Simulation summary

Formula; Symmetry; System; Functional; Remark; Electron affinity [eV]; observed
PbSnS2; R-3m; (11-20) surface, 8.4 Å film; LDA; -; 3.78; -
BeZnSe2; I-42d; (110) surface, 5.8 Å film; HSE06@PBE; -; 3.53; -
(1 1 1) antifluorite dimagnesium germanide surface; -; 14.8 Å film; PW91; -; 2.85; -
zincite (zinc monoxide); -; (10-10)-oriented surface, 8.4 Å film; LDA; -; 4.93; electron affinity = 4.6 eV (single crystal, (10-10) face, sputtered and annealed, extrapolated to time zero after annealing, ARUPS)
alpha-SnO; P4/nmm; sheet, 3 layers; PBE+D3; -; 3.82; SnO (P4/nmm): electron affinity = 3.8 eV (printed film about 4 nm thick, UPS)
indium(II) telluride; P6_3/mmc; two-dimensional crystal, 2 layers; r²SCAN+rVV10; -; 3.99; -
Mo1 Se1 Te1; R3m; two-dimensional crystal, 1 layer; PBE+D3(BJ); doubtful; 4.10; -
alpha-germanium(II) selenide; Pnma; two-dimensional crystal, 3 layers; PBE; -; 3.56; GeSe (Pnma): electron affinity = 4.27 eV (ionisation energy less the band gap)
(1 1 1) fluorite-type strontium dichloride surface; Fm-3m; 12.0 Å film; PBE; -; 2.27; -
(1 0 0) Mg1 O2 Zn1 surface; Pmn2_1; 6.5 Å film; HSE06@PBE; -; 3.25; -
(0 1 0) O7 Sc2 Si1 Ti1 surface; Cm; 13.0 Å film; PBE; -; 2.52; -
(0 1 0) alpha-plumbous fluoride surface; Pnma; 3.9 Å film; LDA; -; 2.51; -
(1 1 0) zinc-blende SiGe surface; -; 7.9 Å film, hydrogen-capped; vdW-DF-cx; -; 3.28; -
(11-20) Al1 N3 Sc1 Y1 surface; P3m1; 4.8 Å film; PBEsol; -; 2.86; -
(11-20) gallium monophosphide surface; R-3m; 3.9 Å film; PBE0@PBE; -; 3.72; GaP (F-43m): electron affinity = 3.8 eV
Bi1 Sb2 Sc1 Te6; -; two-dimensional crystal; PBEsol; doubtful; 4.03; -
(11-20) Cd1 Pb1 S1 Te1 surface; R3m; 4.2 Å film; r2SCAN; -; 3.29; -
CdInAlO4; R3m; (11-20) surface, 8.4 Å film; PBE; -; 4.71; -
C1 Pb1 Si1 Te1; -; two-dimensional crystal; PW91; doubtful; 3.39; -
(1 1 0) rubidium chloride surface; Pm-3m; 16.5 Å film; HSE06@PBE; -; 0.91; RbCl (Fm-3m): electron affinity = 0.5 eV (film, photoelectric yield with synchrotron radiation)
(10-10) C2 Si1 Ta1 surface; P6_3mc; 5.5 Å film; PBEsol; -; 5.00; -
(1 0 0) B1 Ge1 Li1 O4 surface; I-4; 11.4 Å film; HSE06@PBE; -; 3.40; -
(11-20) Si5 Sn1 surface; P3m1; 7.9 Å film, hydrogen-capped; PBEsol; -; 3.58; -
NaLiS2; C2/m; (010) surface, 11.4 Å film; PBE; -; 3.58; -
In1 Sb1 Se3; -; two-dimensional crystal; r2SCAN; doubtful; 5.05; -
(11-20) C1 In2 S1 surface; P3m1; 7.6 Å film; LDA; -; 4.85; -
(10-10) Cl2 K1 Tl1 surface; P-3m1; 7.5 Å film; HSE06@PBE; -; 2.15; -
Mo1 S1 Se1; P-3m1; two-dimensional crystal, 2 layers; LDA; -; 4.86; -
Al1 B1 P2; -; two-dimensional crystal; PBE0@PBE; -; 3.00; -
(1 0 0) Hg3 Se1 Te2 surface; I-4m2; 4.5 Å film; PBE; -; 3.96; -
Bi1 Sb1 Te3; R3m; two-dimensional crystal, 2 layers; revPBE+D3; -; 4.28; -
(1 1 0) 3C-aluminium nitride surface; -; 4.6 Å film; PBEsol; -; 3.61; AlN (wurtzite, P63mc): electron affinity = 1.9 eV (298 K)